LiSr2Cu3Se4 (space group Pmn21, #31); HSE; calculated band gap 1.96 eV
−2%-strained (111)-oriented diamond with a mixed 2:1 hydrogen/bromine termination; HSE; ionisation potential 5.55 eV
WS2: monolayer WS2 with 1 Au, 1 P and 1 W added, and 2 S removed, structure a7f37d; r²SCAN; energy from the start -8.18 eV
Na2CoIrS4 (space group P2/m, #10); r2SCAN+rVV10; net moment 0.00 μB/atom
BaMg2Pt2 (space group I4/mmm, #139), (112) facet; r²SCAN; surface energy 0.83 J/m2
LaPtGe (space group I41md, #109); GGA-PBE; net moment 0.00 μB/atom
Cr2IBrCl2 (space group Pm, #6); r2SCAN+rVV10; net moment 0.00 μB/atom
LiCuNb2S4 (space group R-3m), (0001) surface, another cut; r²SCAN (remark: may be polar); surface energy 1.26 J/m2
Cs2Cu9Te2Se5 (space group I4mm, #107); r²SCAN; density 6.42 g/cm³; energy above competing phases 15 meV/atom; cohesive energy 3.39 eV/atom; states at Fermi level 0.36 per eV per atom
CsLiWO4 (space group F-43m); r²SCAN; hole mass in the heaviest direction 3.85 mₑ; holes' distance to the next band at their edge 0.46 eV; electrons' least distance to the next band, among the states near their edge 0.61 eV; holes' least distance to the next band, among the states near their edge 0.00 eV
Sr2HfZrSb2 (space group P-4m2, #115), (001) facet; r2SCAN+rVV10; work function 2.28 eV
LiZrTe2 (space group P-3m1, #164); r2SCAN+rVV10; density 5.94 g/cm³; energy above competing phases -3 meV/atom; cohesive energy 4.27 eV/atom; states at Fermi level 0.49 per eV per atom
Cs3IrF6 (space group P-1); HSE; calculated band gap 4.38 eV
Ce2N2Te (space group C2/m, #12), anion: N; r2SCAN+rVV10; energy of hydrolysis to NH3 -1.77 eV per H₂O
ScTa3N6 (space group C2/m, #12); r²SCAN; net moment 0.00 μB/atom
MgPt2 (space group Fd-3m, #227); LDA; density 13.77 g/cm³; states at Fermi level 0.73 per eV per atom
LiMg5TaO8 (space group Immm, #71), ion: Mn4+; a hybrid's calculation of manganese's light (HSE06 ΔSCF on r2SCAN+U's structure, scaled to measurement); energy of Mn⁴⁺'s ²E line 1.87 eV
high-k/metal gate stack of ZrN, 1.8 nm HfO2 and 0.7 nm interfacial SiO2 with 1 Ti at the cap plane, 3 atom(s) missing from the O plane and 4 missing from the contact plane; GGA-PBE; work of separation 8.98 J/m²
Al-doped 4H-SiC (10^19.55 cm⁻³) grown at 1700 °C with an anion share of 1; VASP (PBEsol with hybrid band edges); log10 of the holes per cm³ 17.11; acceptor level 0.354 eV; log10 of the compensating charge per cm³ 16.71; supersaturation -0.0596 eV
γ-MgH2 (space group Pbcn, #60); r²SCAN; net moment 0.00 μB/atom
Bi(IO3)2Br (space group C2, #5), (10-1) facet, against: InP; band alignment (HSE06, as a correction to r2SCAN+rVV10); barrier for electrons from InP by HSE06 0.18 eV; barrier for holes from InP by HSE06 2.08 eV; limiting barrier from InP by HSE06 0.18 eV
RuIrSi (space group Pnma, #62); r²SCAN; net moment 0.00 μB/atom
TbNiAl2 (space group Cmcm); r²SCAN; volume 17.8 Å³/atom
YBiCl6 (space group Amm2, #38); r2SCAN+rVV10; density-of-states mass of the electrons 0.70 mₑ; electron mass in the lightest direction 0.40 mₑ; electron mass in the heaviest direction 1.28 mₑ; electrons' distance to the next band at their edge 0.94 eV; density-of-states mass of the holes 2.59 mₑ; hole mass in the lightest direction 1.56 mₑ